DFT results

## hexagonal IrLi in P-6m2, hexagonal
OFR2 results
atomic volume: 13.2 Å^3/atom
experiment: volume 13.36 Å³/atom (diffraction)

## monoclinic Rb5CsOTe2 in Cm, monoclinic
DFT (PBEsol) results
Voigt–Reuss–Hill shear modulus: 8.94 GPa
Hill Young's modulus EH: 22.49 GPa
max. Γ phonon freq. (computed cell): 255.7 cm-1
energy of mixing ΔE_mix (reference states: Cs6OTe2 and Rb6OTe2, both in space group P-3m1): 2.859 meV/atom
Voigt-Reuss-Hill Poisson ratio ν_VRH: 0.258
longitudinal wave speed cL in a polycrystal: 2.565 km/s

## orthorhombic Cu2V in Cmcm, orthorhombic
MACE-MPA-0 (machine-learned potential) results
Voigt–Reuss–Hill shear modulus: 49.77 GPa
Hill Young's modulus EH: 133.4 GPa
max. Γ phonon freq. (computed cell): 225.1 cm-1
Voigt-Reuss-Hill Poisson ratio ν_VRH: 0.341
longitudinal wave speed cL in a polycrystal: 5.111 km/s
vt (polycrystal): 2.513 km/s

## hexagonal ScYCTe in P-6m2, hexagonal
HISS results
minimum optical phonon frequency ω_min at the Γ point (imaginary modes negative): 78.75 cm-1

## rhombohedral GeSb2S2Te2 in R3m, rhombohedral
rVV10 results
bulk modulus K: 37 GPa

## cubic NbZrBa2O6 in Fm-3m, cubic
PET-OMAD-S (machine-learned potential) results
Voigt–Reuss–Hill shear modulus: 91.09 GPa
Hill Young's modulus EH: 231.1 GPa
C11: 329.7 GPa
C12: 84.65 GPa
C44: 74.58 GPa
Voigt-Reuss-Hill Poisson ratio ν_VRH: 0.269

## orthorhombic W2RuTiN4 in Amm2, orthorhombic
DFT (PBEsol) results
DOS near EF (about ±0.2 eV): 0.461 states/eV per atom

## orthorhombic Al2BiLaO6 in Imm2, orthorhombic, ε_[100] = +1.5%, uniaxial
HSE06 hybrid DFT results
lattice parameter along the a axis: 5.446 Å
b: 7.482 Å
cell parameter along the c axis: 5.418 Å
theoretical density: 7.490 g/cm3
mean distance to the closest neighbouring atom: 1.976 Å
d_min(Bi–first shell): 2.340 Å

## MnF3 in Pm-3m
r2SCAN meta-GGA results
net magnetic moment μ: 1.00 μ_B/atom

## orthorhombic silver aluminum ditelluride in Pmn2_1, orthorhombic, -0.8% (100) biaxial strain
HSE06 hybrid DFT results
calculated bandgap: 0.67 eV
experiment: unstrained AgAlTe2 (I-42d): band gap 2.27 eV

## Li2SnGeTe4 in Fmm2
PET-OMat-S (machine-learned potential) results
Voigt–Reuss–Hill shear modulus: 8.85 GPa
Hill Young's modulus EH: 22.58 GPa
Voigt-Reuss-Hill Poisson ratio ν_VRH: 0.276
longitudinal wave speed cL in a polycrystal: 2.482 km/s
vt (polycrystal): 1.382 km/s
Debye temperature (elastic): 144.2 K

## trigonal LaCaNaBr6 in P3, trigonal
DFT (PBEsol) results
minimum optical phonon frequency ω_min at the Γ point (imaginary modes negative): 46.81 cm-1
average high-frequency dielectric constant: 4.283
mean long-wavelength refractive index: 2.070
linear birefringence (e-ray index minus o-ray index): 0.046